Within GGA-PBE, the MnSb (11-20) surface (P6$_{3}$/mmc, no. 194) (slab thickness = 6.0 Å) (remark: doubtful: it includes the strain energy of another functional's geometry) is found to have a surface energy of 1.06 J/m2. Within GGA-PBE, ordered In0.8Al0.1Ga0.1P0.2As0.8 (#6) is found to have a mean distance from Al to its 4 nearest neighbours of 2.548 Å and a mean distance from Ga to its 4 nearest neighbours of 2.564 Å. Within PBE+D3(BJ), the point defect $\mathrm{V_{S}}^{×}$ in MoNbSSe$_{3}$ (P3m1, no. 156) (24-atom supercell) (remark: doubtful: the average over energy may be far from the value at the Fermi level itself, and can even change the other way) is found to have a density of states within about 0.4 eV of the Fermi level of 0.294 states/eV per atom. A sheet of 1T-HfSe2 (P-3m1) (2 layers) was studied in rev-vdW-DF2, where its calculated smallest direct gap equals 1.372 eV. Experimentally, bulk HfSe2 (1T, P-3m1) has a smallest direct gap of 2.02 eV (reflectivity). The (100) surface of SrCu2O3 (Pmmn) (7.9 Å film) was studied in AM05, where its electron affinity equals 3.96 eV. GaIn$_{2}$AlTeSe$_{3}$ (Cm, no. 8) was studied in HSEsol (remark: doubtful: it includes the strain energy of another functional's geometry), where its energy of mixing from In3GaTeSe3 and Al3GaTeSe3 in the Cm structure equals 13.26 meV/atom. The point defect $\mathrm{V_{Cu}}^{×}$ in Al$_{4}$CuNiW$_{2}$ (P4/mmm, no. 123) (pure-element reservoirs, 32-atom supercell) was studied in SevenNet-0 (machine-learned potential), where its formation energy equals 0.64 eV. A neutral Tl vacancy (7-fold site) in Tl3Cl2I (P-6m2) (24-atom cell, from the pure elements) was studied in GGA-PBE, where its formation energy equals 1.90 eV. A sheet of ZrTeSe was studied in RPBE, where its work function equals 4.76 eV. Within GGA-PBE, TiHfO$_{4}$ (P-42$_{1}$m, no. 113) is found to have a lattice constant a of 4.763 Å, a lattice constant c of 6.214 Å, a density of 6.841 g/cm³, a mean distance to the nearest neighbour of 1.986 Å and a shortest distance between two atoms of 1.947 Å. Measurements on TiHfO4 (Pbcn) find a density of 7.21 g/cm³. Within r2SCAN meta-GGA, Nb3B2 (P4/mbm) is found to have a density of states within about 0.4 eV of the Fermi level of 0.296 states/eV per atom. Within PBE0@PBE, sodalite-type Al$_{6}$Ca$_{4}$O$_{13}$ is found to have a calculated widest gap near the Fermi level of 6.382 eV and a calculated gap between filled and empty levels of 6.382 eV.